trigonal WVC2 (tungsten vanadium carbide) (No. 157) / r2SCAN / mean density of states in a window of roughly ±0.4 eV centred on EF: 0.342 states/eV per atom
hexagonal LaPtP (lanthanum platinum phosphide) (No. 187) / PBEsol / cell volume per atom: 20.5 A^3/atom
Hf2TeSeS8 (P-1) / r2SCAN+D3(BJ) (remark: doubtful: the cell and its end members may not have kept one structure) / ΔH_mix relative to HfTeS4 (C2/m) and HfSeS4 (C2/m): 4.808 meV per atom
monoclinic lead(II) titanate (PbTiO3) (No. 11) / CAM-B3LYP / calculated minimum direct energy gap: 7.241 eV
tetragonal W2Rh2CuAl3 intermetallic (No. 99) / LAK / cell volume per atom: 14.8 A^3/atom
rhombohedral BaMgSe2O6 (No. 148) / SevenNet-0+D3(BJ) (machine-learned potential) (remark: without LO-TO splitting) / highest-frequency Γ mode without LO–TO splitting: 787 cm^-1
orthorhombic MnCo intermetallic (No. 51) / HSE06 / softest optical mode frequency at q = 0 (negative if unstable): 161.5 cm^-1
orthorhombic ordered Mg0.4Zn0.6O (No. 44) / TASK / calculated minimum direct energy gap: 2.949 eV; vs observed: Mg0.4Zn0.6O (alloy, wurtzite, P63mc): optical gap 4.35 eV (film, 298 K, direct-gap plot, excitonic edge, barrier layer, optical transmittance)
cubic Nb6IrNi intermetallic (No. 200) / HSE06 / softest optical mode frequency at q = 0 (negative if unstable): 108.6 cm^-1
Cd4S3Te (Cm), -0.5% uniaxial strain along [100] / PBEsol / cell volume per atom: 26.8 A^3/atom
tetragonal MnZn2CoSe4 (manganese zinc cobalt selenide) (No. 111), +0.75% axial strain in the [001] direction / PBEsol (remark: doubtful; without LO-TO splitting) / highest-frequency Γ mode without LO–TO splitting: 274 cm^-1
monoclinic magnesium metagermanate (MgGeO3) (No. 11) / rev-vdW-DF2 / electron band mass: 0.37 m_e
monoclinic NaTlSeS2 (No. 9) / PET-MAD-S 1.6 (machine-learned potential) / bulk modulus B0: 19 GPa
trirutile magnesium ditantalate, +1.5% biaxial strain parallel to (001) / RS-DDH / calculated bandgap: 4.84 eV; vs observed: MgTa2O6 (P42/mnm): optical gap 4.28 eV (at an unstated temperature, from the absorption edge in transmission, on a single crystal)
tetragonal Zr4AuGa intermetallic (No. 97) / MACE-MPA-0 (machine-learned potential) / cell volume per atom: 20.9 A^3/atom
Sr2TlInBr5Cl (P1) / PBEsol / cell volume per atom: 36.7 A^3/atom
rhombohedral Mg4OTe3 (No. 160) / r2SCAN / E_f: -1.17 eV atom⁻¹
monoclinic In4Al3P6Sb (No. 8), +3% shear, axes [001] and [010] / evGW@r2SCAN / calculated minimum direct energy gap: 2.023 eV
rhombohedral ZnAlPSe (No. 160), +0.8% biaxial strain parallel to (0001) / r2SCAN0 / calculated minimum direct energy gap: 4.040 eV
tetragonal Zr6WPt intermetallic (No. 139), -0.8% axial strain in the [110] direction / PBEsol (remark: without LO-TO splitting) / highest-frequency Γ mode without LO–TO splitting: 201 cm^-1
hexagonal SrPdP (strontium palladium phosphide) (No. 187) / PBEsol / cell volume per atom: 21.5 A^3/atom
orthorhombic GaAl2BAs4 (No. 38) / AK13 / electron band mass: 0.20 m_e
trigonal CaRhO6Cl (No. 149) / PBEsol (remark: doubtful: two programs disagree under PBEsol) / relative permittivity εr (electronic contribution, averaged over directions): 10.50 / directionally averaged long-wavelength refractive index: 3.241
tetragonal Ni2CuAl intermetallic (No. 123) / HSE06 / calculated bandgap: 0.00 eV